First-principles data

crystal	symmetry	functional	volume per atom [Å³ per atom]	expt.
lutetium iridium oxide LuIrO₄	#65	r²SCAN	12.3	-
BaZrS3	Cmcm	r²SCAN	24.6	-
strontium zirconium oxide SrZrO₃	#167	r²SCAN	13.9	SrZrO3 (Pnma): volume = 13.79 Å³/atom (diffraction)
gold ruthenium oxide Au₂RuO₅	#65	r²SCAN	14.4	-
silver bismuth gallium oxide AgBi₂GaO₅	#14	r²SCAN+rVV10	14.9	-
sodium chromium selenide NaCrSe₂	#166	r²SCAN	20.8	volume = 20.34 Å³/atom (4 K, diffraction)
wakefieldite (YVO₄)	-	r²SCAN+rVV10	13.2	volume = 13.28 Å³/atom (diffraction)
InTiIrO5	P212121	r²SCAN+U	10.8	-